compound & space group & case & theory & remark & result & expt. \\
\hline
hcp Cd & P63/mmc & - & r²SCAN+D3(BJ) & without LO-TO splitting & highest zone-center phonon 94 cm-1 & - \\
RbZn4As3 (rubidium zinc arsenide) & #123 & (001) biaxial strain, ε = -1.5% & LDA & - & volume 20.6 Å³/atom & unstrained RbZn4As3 (P4/mmm): volume = 22.52 Å³/atom (200 K, diffraction) \\
ZrHfN2 (zirconium hafnium nitride) & #59 & -2.25% [010] uniaxial strain, lateral dimensions fixed & PBE & - & density of states within about 0.2 eV of the Fermi level 0.252 states/eV per atom; energy relative to the unstrained cell 10.63 meV/atom; uniaxial stress, positive in tension -12.72 GPa & - \\
Sr3HfTi2O9 (strontium hafnium titanium oxide) & #123 & (100) biaxial strain, ε = +0.5% & SevenNet-0 (machine-learned potential) & - & energy relative to the unstrained cell 0.692 meV/atom; mean in-plane stress, positive in tension 1.699 GPa & - \\
BCT-ZnO & - & at a pressure of 6 GPa & HSE06@PBE & - & theoretical band gap 2.71 eV & ZnO (wurtzite, P63mc) at ambient pressure: band gap = 3.35 eV (300 K, direct) \\
WAl2NbCo8 intermetallic & #156 & - & r2SCAN & doubtful: it includes the strain energy of another functional's geometry & formation energy -0.06 eV/atom & - \\
Ba2CaWO6 & I4/m & - & LDA & - & static dielectric constant 24.6 & - \\
Cu2CoF5 & C2/c & - & PBE+U & - & magnetic moment 0.50 μB/atom & - \\
IrRuSi2 (iridium ruthenium silicide) & #31 & in the unit cell of IrNiSi2 & LDA & - & density of states within about 0.2 eV of the Fermi level 0.710 states/eV per atom & - \\
TiSiO4 & P21 & - & rigid-ion Morse (force field) & without LO-TO splitting & highest zone-center phonon 1058 cm-1 & - \\
Sn3Ge5 & Cm & - & r2SCAN & doubtful: it includes the strain energy of another functional's geometry & formation energy 0.07 eV/atom & - \\
CuO & P4/nmm & - & vdW-DF-C09 & doubtful: it relaxed to a cell whose proportions differ from the given one's by over 8% & formation energy -0.55 eV/atom & CuO (monoclinic, C2/c): formation enthalpy = -155 kJ/mol (298 K) \\
Ru2Ni intermetallic & #129 & (100) biaxial strain, ε = +2% & PET-MAD-S 1.6 (machine-learned potential) & - & volume 12.9 Å³/atom & - \\
Re2SSe3 & P3m1 & - & MS2 & - & density of states within about 0.2 eV of the Fermi level 0.711 states/eV per atom & - \\
SnCuBi4Te8 & - & sheet & PBEsol+D3(BJ) & doubtful & work function 5.32 eV & - \\
CsCl-type LaZn & #221 & - & LDA & - & volume 24.8 Å³/atom & volume = 26.37 Å³/atom (diffraction) \\
K2NaAlAs2 & Ibam & - & PBE & - & theoretical smallest direct gap 1.241 eV & - \\
InGa2P3 (indium gallium phosphide) & #44 & - & GW (G0W0@PBE) & - & theoretical band gap 2.07 eV & - \\
CrTi4NbN6 & P-3m1 & +1% uniaxial strain along [0001] & PBEsol & doubtful & magnetic moment 0.18 μB/atom & - \\
Cl1 I3 Li4 & #156 & - & LDA & - & elastic constant C13 11.89 GPa; elastic constant C33 23.04 GPa; elastic constant C44 7.99 GPa; Poisson's ratio (Hill average) 0.367 & - \\
Sb2 Se2 Te1 & #166 & (0001) biaxial strain, ε = +1% & PET-MAD-S 1.6+D3(BJ) (machine-learned potential) & - & energy relative to the unstrained cell 1.233 meV/atom; mean in-plane stress, positive in tension 0.683 GPa & - \\
Pb2TiSnO6 (lead titanium tin oxide) & #123 & at a pressure of 5 GPa & MACE-MPA-0 (machine-learned potential) & - & volume 12.9 Å³/atom & - \\
As2 C1 Ca6 Te1 & #123 & - & MACE-MPA-0 (machine-learned potential) & without LO-TO splitting & highest zone-center phonon 310 cm-1 & - \\
ScIn2AlN4 & C2/m & - & MACE-MPA-0 (machine-learned potential) & - & shear modulus (Hill average) 105.2 GPa; Young's modulus (Hill average) 265.6 GPa; Poisson's ratio (Hill average) 0.263; longitudinal speed of sound in a polycrystal 7.122 km/s; transverse speed of sound in a polycrystal 4.040 km/s; elastic Debye temperature 592.1 K & - \\
As4 S3 Se3 & - & nanosheet, εxx = +4%, other strain components zero, x ∥ shortest lattice vector & PBE0@PBE & - & theoretical smallest direct gap 3.631 eV & - \\
Cs2CuF6 & Fm-3m & - & vdW-DF-cx & - & density of states within about 0.2 eV of the Fermi level 0.600 states/eV per atom; spin polarisation near the Fermi level 99.62 %; largest spin moment on one atom 0.437 μB & - \\
InGa2AlO6 (indium gallium aluminum oxide) & #8 & - & PBEsol & - & formation energy -2.09 eV/atom & - \\
Mg1 Pb2 Se2 Te1 & #164 & under uniaxial strain of +0.8% in the [0001] direction & PBE & - & hole mass (harmonic mean over directions) 0.226 m_e; energy relative to the unstrained cell 0.268 meV/atom; uniaxial stress, positive in tension 0.418 GPa & - \\
wurtzite AlN & - & (0001) biaxial strain, ε = -1.6% & PBEsol+D3(BJ) & - & energy relative to the unstrained cell 7.960 meV/atom; mean in-plane stress, positive in tension -7.867 GPa & - \\
ScFeO3 (scandium iron oxide) & #161 & - & PET-OMat-S (machine-learned potential) & - & lowest optical phonon at the zone centre (negative if imaginary) 178.9 cm⁻¹ & - \\
C1 Ni3 Pb1 & #221 & - & PBEsol & - & volume 11.8 Å³/atom & - \\
Ti3InN4 (titanium indium nitride) & #221 & - & PBE & doubtful & formation energy -0.95 eV/atom & - \\